First-principles data

Task: estimate the DFT (PBEsol) result for LiHfRhPb [F-43m].
Answer: mean atomic volume 16.8 Å^3/atom

Q: What does HSE06 hybrid DFT give for Mg2LaHgP3 [P63/mmc]?
A: The mean atomic volume is 24.0 Å^3/atom.

Q: What does r2SCAN+D3(BJ) give for AlHgZn [P4/nmm]?
A: The mean atomic volume is 18.2 Å^3/atom.

Task: estimate the r2SCAN+SOC result for Mo$_4$WTa [Cmmm] (-3% (010) biaxial strain).
Answer: mean atomic volume 15.4 Å^3/atom

Task: estimate the HSE06 hybrid DFT result for CaWO4 [I41/a] (at 3 GPa).
Answer: mean atomic volume 12.7 Å^3/atom
Experimentally, CaWO4 (I41/a) at ambient pressure has a volume of 13.03 Å³/atom (diffraction).

Task: estimate the mBEEF result for GaTaHf [Fmmm].
Answer: mean atomic volume 17.5 Å^3/atom

Task: estimate the PET-OMAD-S (machine-learned potential) result for Zr$_4$C$_3$P [Pm$\bar{3}$m].
Answer: mean atomic volume 14.1 Å^3/atom

Task: estimate the HSE06 hybrid DFT result for In$_2$Sr [Imma].
Answer: mean atomic volume 30.0 Å^3/atom